Computed values

1. Cs2SnCl2Br2 [I4/mmm, #139]: r2SCAN mean electronic relative permittivity 3.649, long-wavelength refractive index (mean over directions) 1.910
2. sodium zinc arsenate [I-4, #82]: PBEsol+U mean electronic relative permittivity 2.859, long-wavelength refractive index (mean over directions) 1.691, birefringence (extraordinary less ordinary index) 0.021
3. GaAl4BP6 [Cm, #8]: r2SCAN+D3(BJ) mean electronic relative permittivity 8.334, long-wavelength refractive index (mean over directions) 2.887
4. AgAu3Br3I [Cm, #8]: PBEsol mean electronic relative permittivity 5.319, long-wavelength refractive index (mean over directions) 2.306
5. SrO3 [Aea2, #41], applied [100]–[010] shear of +4.5%: BLYP mean electronic relative permittivity 2.988, long-wavelength refractive index (mean over directions) 1.728
6. zinc telluride [P4_2/mnm, #136]: r2SCAN mean electronic relative permittivity 7.318, mean lattice thermal conductivity at 300 K 6.050 W/(m K), lattice thermal conductivity across the c axis at 300 K 5.215 W/(m K), lattice thermal conductivity along the c axis at 300 K 7.719 W/(m K), mean lattice thermal conductivity at 300 K with a single isotope of each element 6.211 W/(m K), long-wavelength refractive index (mean over directions) 2.705; vs experiment: ZnTe (F-43m): electronic permittivity = 7.28, thermal conductivity = 18 W/(m K) (300 K), thermal conductivity = 0.18 W/(cm K) (300 K, lattice part); ZnTe (cubic, F-43m): thermal conductivity = 18 W/(m K) (300 K); ZnTe (cubic, point group -43m, F-43m): refractive index = 2.93 (single crystal, at 690 nm)
7. Li2AgAuHfS4 [I222, #23]: r2SCAN mean electronic relative permittivity 5.162, long-wavelength refractive index (mean over directions) 2.272
8. In5GaAl2O12 [P1]: PBEsol mean electronic relative permittivity 4.418, long-wavelength refractive index (mean over directions) 2.102
9. copper indium selenide [I-42m, #121]: r2SCAN+D4 mean electronic relative permittivity 6.856, long-wavelength refractive index (mean over directions) 2.619; vs experiment: CuInSe2 (I-42d): electronic permittivity = 8.1; CuInSe2 (chalcopyrite, I-42d): refractive index = 2.9
10. zinc-blende strontia [F-43m, #216]: PBEsol mean electronic relative permittivity 3.436, long-wavelength refractive index (mean over directions) 1.854, birefringence (extraordinary less ordinary index) 0.000; vs experiment: SrO (Fm-3m): electronic permittivity = 3.31 (square of refractive index, labelled sodium D line); SrO (rock-salt, Fm-3m): refractive index = 1.87 (at 589 nm)
11. strontium orthoplumbate [Cmce, #64]: r2SCAN mean electronic relative permittivity 4.278, long-wavelength refractive index (mean over directions) 2.068
12. RbKNa4H6 [C2/m, #12]: r2SCAN+D4 mean electronic relative permittivity 2.748, long-wavelength refractive index (mean over directions) 1.658
13. PdPbF6 [R-3, #148]: SG4 mean electronic relative permittivity 3.790, long-wavelength refractive index (mean over directions) 1.947
14. Ruddlesden-Popper distrontium titanate [I4/mmm, #139]: r2SCAN mean electronic relative permittivity 4.549, long-wavelength refractive index (mean over directions) 2.133, birefringence (extraordinary less ordinary index) -0.052; vs experiment: electronic permittivity = 4.5 (powder, infrared reflectivity fit)
15. GaAlP2 [C2/m, #12]: AK13 mean electronic relative permittivity 8.768, long-wavelength refractive index (mean over directions) 2.961
16. Mg3Be2CdTe6 [Cm, #8]: r2SCAN mean electronic relative permittivity 5.970, long-wavelength refractive index (mean over directions) 2.443
17. Cs2SeF2Cl4 [I4/mmm, #139], +2.25% [110] uniaxial strain: SG4 mean electronic relative permittivity 2.923, long-wavelength refractive index (mean over directions) 1.710
18. barium tritelluride [P-42_1m, #113]: r2SCAN (remark: doubtful) mean electronic relative permittivity 10.40, long-wavelength refractive index (mean over directions) 3.225
19. Cs2AgBiCl6 double perovskite [Fm-3m], -0.8% biaxial strain in the (001) plane: r2SCAN mean electronic relative permittivity 3.813, long-wavelength refractive index (mean over directions) 1.953, birefringence (extraordinary less ordinary index) -0.019
20. KScTeSe [P1, #1]: r2SCAN mean electronic relative permittivity 6.414, long-wavelength refractive index (mean over directions) 2.533
21. MgCd4Se4S [P1, #1]: PBEsol (remark: doubtful) mean electronic relative permittivity 6.749, long-wavelength refractive index (mean over directions) 2.598
22. Ba2Mg2SeS3 [Pmm2, #25]: r2SCAN mean electronic relative permittivity 4.716, long-wavelength refractive index (mean over directions) 2.172
23. BeAg2I2Br2 [Fmm2, #42]: r2SCAN mean electronic relative permittivity 3.835, long-wavelength refractive index (mean over directions) 1.958
24. NaLaS2 [R-3m]: PBEsol mean electronic relative permittivity 5.351, long-wavelength refractive index (mean over directions) 2.313, birefringence (extraordinary less ordinary index) -0.294